Computed values

PBE+U run on Ca12GdAl14 (space group C2/m, No. 12) finished: a-axis length = 15.47 Å, cell length b = 9.745 Å, c-axis length = 9.690 Å, cell angle beta (conventional cell) = 108.1 deg
PBEsol run on O-form phosphorus(V) oxide finished: a-axis length = 8.134 Å, cell length b = 16.43 Å, c-axis length = 5.396 Å, density = 2.615 g/cm^3, mean nearest-neighbour distance = 1.512 Å; vs measured: a = 8.115, b = 16.314, c = 5.265 Å (diffraction, on the paper's own axes), density = 2.7 g/cm³ (orthorhombic)